Simulation summary

HSE06 gives BeCdSnGeP4 (space group I-4) a theoretical minimum vertical band gap of 1.735 eV.
r2SCAN+D3(BJ) gives ordered Hf0.8Zr0.2S2 (space group C2/m) (applied [010]–[001] shear of +3%) a theoretical minimum vertical band gap of 1.299 eV.
HSE06 gives Sc5AgS8 (space group F-43m) a theoretical minimum vertical band gap of 2.453 eV.
rVV10 gives C6H14N2Te10 (space group P-1) a theoretical minimum vertical band gap of 0.908 eV.
HSEsol predicts that CTe2 (space group Pa-3) has a theoretical minimum vertical band gap of 1.871 eV.
In the lab, unstrained AlP (F-43m) shows a smallest direct gap of 3.62 eV. GW (G0W0@PBE) gives AlP (space group F-43m) (keeping the AlAs lattice) a theoretical minimum vertical band gap of 3.206 eV.
HSE06+D3 gives ScSb3Se4TeS (space group Pm) (at 3 GPa) a theoretical minimum vertical band gap of 0.815 eV.
LDA (VWN) predicts that Si2H2Cl4 (space group P21/c) (at 6 gigapascals) has a theoretical minimum vertical band gap of 4.061 eV.
DD-r2SCANH gives ThSF2 (space group Pmmn) a theoretical minimum vertical band gap of 4.576 eV.
HSE06 gives alpha-Hg2MoO4 (space group C2/c) a theoretical minimum vertical band gap of 2.722 eV.
vdW-DF2 gives CdTa2O6 (space group P42/mnm) (keeping the ZnTa2O6 lattice) a theoretical minimum vertical band gap of 3.033 eV.
HSE12 gives CaCuO2 (space group Cmmm) (at 4 gigapascals) (remark: doubtful) a theoretical minimum vertical band gap of 0.549 eV.
PBEsol predicts that InGa3Al2N6 (space group C222) has a theoretical minimum vertical band gap of 1.774 eV.
Experiment gives ZnIn2S4 (R3m) a band gap of 2.99 eV (single crystal, 91 K, optical absorption). TM gives rhombohedral ZnIn2S4 a theoretical minimum vertical band gap of 0.414 eV.
WC gives Ba3Sc2Bi4 (space group C2/m) (+1.5% biaxial strain parallel to (100), zero out-of-plane strain) a theoretical minimum vertical band gap of 0.531 eV.
DD-r2SCANH gives Sr4MgTe5 (space group I4/mmm) a theoretical minimum vertical band gap of 2.664 eV.
LDA predicts that CsSbF4 (space group C2) (remark: doubtful: it relaxed to a cell whose proportions differ from the given one's by over 8%) has a theoretical minimum vertical band gap of 4.119 eV.
In experiments on Ar (Fm-3m), the band gap is 14.2 eV (exciton series limit in absorption and reflection). B1WC gives fcc Ar (space group Fm-3m) a theoretical minimum vertical band gap of 10.28 eV.
rMGGAC predicts that Al2STe2 (space group Imm2) has a theoretical minimum vertical band gap of 3.339 eV.
HSE06+D3 gives LaClAt2 (space group R3m) (+1% equibiaxial strain in (0001)) a theoretical minimum vertical band gap of 2.958 eV and a hole effective mass m_h* harmonically averaged over directions of 0.529 m_0.
HSE12s predicts that Au2ScAsSe4 (space group I-4) has a theoretical minimum vertical band gap of 1.410 eV.
HSE06+D3(BJ) predicts that Sc2Si4O11 (space group P-1) (at 6 gigapascals) has a theoretical minimum vertical band gap of 5.944 eV.
HSE06 predicts that LuScCu2O2Se2 (space group P4mm) (at 20 gigapascals) has a theoretical minimum vertical band gap of 3.011 eV.
Experimentally, C22F14 (P21/c) has a band gap of 2.5 eV (film, 10 nm). rVV10 gives C22F14 (space group P21/c) a theoretical minimum vertical band gap of 0.389 eV.
LDA predicts that C6H4F4Br2N2 (space group P-1) has a theoretical minimum vertical band gap of 3.058 eV.
HSE06 predicts that La2ScAlO6 (space group I4/m) has a theoretical minimum vertical band gap of 4.950 eV and a median energy of optical excitations of 10.42 eV.
DSH gives NaLi2Rh3S6 (space group R-3) a theoretical minimum vertical band gap of 2.494 eV.
evGW0@PBEsol predicts that Zn3InAlS6 (space group R3) (keeping the Zn3InAlSe6 lattice) has a theoretical minimum vertical band gap of 2.887 eV.
r2SCAN+D4 predicts that C10H2Cl2O2S2 (space group P21/c) (at 4 gigapascals) has a theoretical minimum vertical band gap of 0.457 eV.
revTPSS predicts that CaV2O6 (space group C2/m) (-1% uniaxial strain along [010]) has a theoretical minimum vertical band gap of 2.964 eV.
HSE06 gives Ca2Ta2O7 (space group Fd-3m) (-1% [110] uniaxial strain) a theoretical minimum vertical band gap of 3.758 eV, an E_strain of 1.245 meV/atom and an applied uniaxial stress (σ > 0 for tension) of -2.832 GPa.
rVV10 predicts that C6H18SSi2 (space group C2/c) (at 2 gigapascals) has a theoretical minimum vertical band gap of 4.850 eV.